Calculated properties

## Tl2SeCl4Br2 (I4/mmm), -1.5% biaxial strain in the (001) plane
DFT-PBEsol results
strain energy: 1.410 meV atom⁻¹
half-trace of the in-plane stress tensor (compression negative): -0.521 GPa

## BaSrZrS4 (P2_1/m)
PET-MAD-S 1.6 (machine-learned potential) results
remark: without LO-TO splitting
highest-frequency Γ mode without LO–TO splitting: 413 cm^-1

## CSe2 (carbon diselenide) (P4_2/mnm)
r²SCAN0 results
calculated E_g^dir: 4.171 eV

## CO2 (carbon dioxide) (P4_2/mnm)
rVV10 results
calculated energy band gap: 6.22 eV

## MgInSnP (P4mm)
SevenNet-l3i5 (machine-learned potential) results
remark: without LO-TO splitting
highest-frequency Γ mode without LO–TO splitting: 280 cm^-1

## C15 NbCo2 (Fd-3m)
vdW-DF results
near-Fermi-level density of states (DOS, window half-width ≈ 0.2 eV): 1.744 states/eV per atom
G_H: 106.2 GPa
VRH-averaged elastic modulus E: 274.5 GPa
c11: 334.8 GPa
c12: 163.1 GPa
c44: 122.4 GPa
expt.: Young's modulus = 290 GPa (nanoindentation)

## CsNaOsO4 (I-4), +1% uniaxial strain along [001]
DFT-PBEsol results
calculated E_g^dir: 1.205 eV

## Sr2PtAl (R3m)
DFT (LDA) results
calculated energy band gap: 0.00 eV

## TiNbMo14 (Cmmm)
PET-MAD-S 1.6 (machine-learned potential) results
volume per atom: 15.9 Å^3/atom

## Si6CSn4Ge (P1), -1.5% biaxial strain in the (010) plane, other dimensions held
DFT-HSE06 results
calculated E_g^dir: 0.350 eV

## FeI3 (iron(III) iodide) (R-3)
rVV10 results
remark: doubtful
volume per atom: 31.8 Å^3/atom

## SrCu3O4 (Cmmm)
DFT-r2SCAN results
E_form: -1.33 eV/atom